Calculated properties

crystal  symmetry  case  experiment  theory  remark  average volume per atom [Å^3/atom]
TiCoZn2  No. 225  -  -  DFT (PBE)  -  13
Hg2PF  No. 160  pressure: 3 GPa  -  DFT (PBE)  -  20
InN  P-6m2  -  InN (P63mc): volume = 15.39 Å³/atom (diffraction)  DFT-LDA  -  15
Ag6Cu6Sn3Sb  No. 25  -4.5% biaxial strain parallel to (001)  -  MACE-MPA-0 (machine-learned potential)  -  17
Sn2GeSiO8  No. 6  +0.75% biaxial strain parallel to (001)  -  DFT (PBEsol)  -  10
TiHfO4  No. 216  -  -  DFT (PBEsol)  -  27
BaAl2HfO6  No. 146  -  -  PET-OMat-S (machine-learned potential)  -  12
IrPtGeSi  No. 6  -0.5% biaxial strain parallel to (010)  -  DFT (PBE)  -  16
B2 CoFe  -  +1% biaxial strain parallel to (001)  unstrained CoFe (Pm-3m): volume = 11.66 Å³/atom (diffraction)  SevenNet-l3i5 (machine-learned potential)  -  11
Bi2STe2  No. 160  pressure: 3 GPa  Bi2STe2 (R-3m) at ambient pressure: volume = 32.29 Å³/atom (diffraction)  SevenNet-l3i5+D3(BJ) (machine-learned potential)  -  29
VW3MoC4N  No. 8  uniaxially strained by +2.25% along [100]  -  DFT (PBEsol)  -  10
In5PAs2Sb2  No. 160  -  -  PET-MAD-S 1.6 (machine-learned potential)  -  30
ZrNbW2N4  No. 25  -  -  r2SCAN meta-GGA  -  11
LiPbAs  No. 131  -  -  SevenNet-0 (machine-learned potential)  doubtful: it relaxed to a cell whose proportions differ from the given one's by over 8%  29
Co7PtPd6  No. 123  pressure: 4 GPa  -  EAM (force field)  -  13
NaBiO2  No. 194  -  NaBiO2 (C2/c): volume = 15.60 Å³/atom (diffraction)  DFT-LDA  -  19
GaInNSb  No. 160  -  -  DFT-LDA  -  19
BAlN2  No. 115  -1% biaxial strain parallel to (001)  -  DFT (PBEsol)  -  8
SrCaTiSnO6  No. 99  -  -  rigid-ion Morse (force field)  -  12
Rb4MnNi2O6  No. 12  -  -  PBE+U  -  20
rhombohedral bismuth selenide  -  -  volume = 28.38 Å³/atom (diffraction)  PBE+D3(BJ)  -  28
Zn3InAlO6  No. 160  pressure: 9 GPa  -  DFT (PBEsol)  -  11
RuCuAl4  No. 65  -1% biaxial strain parallel to (100)  -  r2SCAN meta-GGA  -  14
LiCu2  No. 191  -  -  DFT (PBE)  -  13